Calculated properties

formula & symmetry & system & theory & volume [Å³ per atom] & measured \\
\hline
tetragonal tin cadmium oxide (SnCdO2) & P4mm & - & PBE+D3(BJ) & 16.8 & - \\
K3SbS4 & I-43m & - & DFT (r2SCAN) & 29.1 & K3SbS4 (Cmc21): volume = 29.12 Å³/atom (diffraction) \\
tetragonal potassium tantalum niobium oxide (K3Ta2NbO9) & P4/mmm & - & DFT (r2SCAN) & 12.7 & - \\
cubic intermetallic La3Tl & Pm-3m & - & PET-OMat-S (machine-learned potential) & 32.8 & volume = 32.39 Å³/atom (diffraction) \\
L10 PtZn & - & (001) in-plane biaxial strain of +1% & DFT (LDA) & 13.6 & unstrained PtZn (P4/mmm): volume = 14.40 Å³/atom (diffraction) \\
monoclinic beryllium cadmium zinc selenide (BeCd4Zn3Se8) & Pm & - & DFT (LDA) & 23.5 & - \\
SnGeSi2O8 & Amm2 & - & SevenNet-0 (machine-learned potential) & 9.6 & - \\
trigonal hafnium vanadium selenide (HfVSe4) & P-3m1 & (0001) in-plane biaxial strain of -1% & PBE+D3(BJ) & 21.2 & - \\